Calculated properties

As measured, unstrained SiC (51-layer polytype, R3m) has a volume of 10.34 Å³/atom (diffraction).
Task: estimate the LDA result for trigonal silicon carbide (SiC) [P3m1] (+1% uniaxial deformation along [11̄00]).
Answer: volume 10.3 Å3/atom

In experiments on FeTiO3 (R-3), the volume is 10.53 Å³/atom (diffraction).
Task: estimate the r2SCAN result for perovskite iron(II) titanate (remark: not the ground state).
Answer: volume 10.0 Å3/atom

Q: What does r2SCAN give for tetragonal Sc₄In₃N₇ [I4mm]?
A: The volume is 12.0 Å3/atom.

Q: What does r²SCAN+rVV10 give for trigonal Tl₂LiMnH₆ [P3̄m1]?
A: The volume is 12.4 Å3/atom.

Task: estimate the PBEsol result for tetragonal ScCu₄Sb₂ [P4₂/mnm].
Answer: volume 16.5 Å3/atom

Task: estimate the HSEsol+SOC result for tetragonal La₃RhTe₂ [I4/mmm].
Answer: volume 30.9 Å3/atom

Q: What does PET-OMAD-S (machine-learned potential) give for rhombohedral La₄ZnAg₂Ga [R3̄m] (R3̄m ordered phase, 100% dissimilar pairs)?
A: The volume is 26.0 Å3/atom.

Q: What does HSE06 give for trigonal Mn₂Rh₃Ge [P3̄m1] (at 6 GPa)?
A: The volume is 13.5 Å3/atom.

Q: What does PBEsol give for Sc2CuC2 [C2/m]?
A: The volume is 13.3 Å3/atom.

Q: What does PBEsol give for In3PAsSb [Pm]?
A: The volume is 29.2 Å3/atom.

Task: estimate the rev-vdW-DF2 result for CrMo2O8 [P-3m1].
Answer: volume 14.6 Å3/atom

Task: estimate the PET-OMat-S (machine-learned potential) result for tetragonal HfTiMoCo [P4mm].
Answer: volume 15.7 Å3/atom